DFT results

the Hubbard-I limit (on PBEsol, with multiplets scaled as the lanthanides' are) run on plutonium cobalt carbide PuCoC2 in Amm2 finished: f-ion valence in the Hubbard-I approximation = 3, energy cost of promoting an electron from the occupied bands into the f states within Hubbard-I = 2.8 eV
the Hubbard-I limit (on PBEsol, with multiplets scaled to measurement) run on K4Li2Pr4Bi5 in P-3m1 finished: f-ion valence in the Hubbard-I approximation = 3, energy cost of promoting an electron from the occupied bands into the f states within Hubbard-I = 2.4 eV
the Hubbard-I limit (on PBEsol, with multiplets scaled to measurement) run on Eu2HF3 in Pmn2_1 finished: f-ion valence in the Hubbard-I approximation = 2
the Hubbard-I limit (on PBEsol, with multiplets scaled to measurement) run on ytterbium hafnium oxide YbHfO3 in Pnma finished: f-ion valence in the Hubbard-I approximation = 2